Simulation summary

crystal & symmetry & system & method & remark & result & measured \\
\hline
NaAuBr2 & R-3m & under 0.5 GPa pressure & WC & doubtful & hole effective mass (harmonic mean over directions) 0.955 mₑ & - \\
Bi3SbSeTe5 & Cm & +2% biaxial strain parallel to (100), zero out-of-plane strain & GFN1-xTB (tight binding) & - & total energy per atom referenced to zero strain 6.847 meV atom⁻¹; ⟨σ∥⟩ (tension positive) 1.757 GPa & - \\
BiScO3 & R3c & - & PET-OMat-S (machine-learned potential) & - & volume per atom 14.1 Å^3/atom & BiScO3 (C2): volume 13.73 Å³/atom (diffraction) \\
Cd2InAl3O8 & Cm & under biaxial strain of +1.5% in the (001) plane & DFT-PBEsol & - & total energy per atom referenced to zero strain 3.552 meV atom⁻¹; ⟨σ∥⟩ (tension positive) 3.488 GPa & - \\
WMo3S6Se2 & Cm & under 6 GPa pressure & GFN1-xTB (tight binding) & - & volume per atom 16.6 Å^3/atom & - \\
Hf2Zr2S3Se5 & P3m1 & +3% biaxial strain parallel to (0001), zero out-of-plane strain & PBE+D3(BJ) & - & average electron effective mass 0.55 mₑ & - \\
AuIn2Sn2 & C2/c & - & PET-OMat-S (machine-learned potential) & - & softest optical mode frequency at q = 0 (negative if unstable) 30.16 cm⁻¹ & - \\
ordered In0.5Ga0.5N & P3m1 & +2.4% uniaxial deformation along [0001], cell otherwise fixed & DFT-PBEsol & - & softest optical mode frequency at q = 0 (negative if unstable) 106.5 cm⁻¹ & - \\
Hf3SSe5 & R3 & under biaxial strain of +1% in the (0001) plane & HSE06@PBE & - & calculated Eg 1.45 eV & - \\
ordered Zr0.5Ti0.5Si & P2_1/m & under biaxial strain of +0.5% in the (100) plane & DFT-PBE & - & lattice constant a 5.169 angstrom; unit cell dimension b 3.742 angstrom; lattice parameter c 6.845 angstrom; D_calc 4.899 g/cc; mean nearest-neighbour distance 2.555 angstrom; shortest Ti nearest-neighbour distance 2.622 angstrom & - \\
rock-salt ScN & Fm-3m & -1.5% biaxial strain in the (001) plane & PET-MAD-S 1.6 (machine-learned potential) & - & total energy per atom referenced to zero strain 8.183 meV atom⁻¹; ⟨σ∥⟩ (tension positive) -8.022 GPa & - \\
GdCoNi4 & Cmmm & +0.5% strain applied along the [100] axis & WC & - & density of states within about 0.2 eV of the Fermi energy 1.193 states/eV per atom; near-EF spin polarization -51.52 %; largest single-site spin moment (m_max) 6.853 μ_B & - \\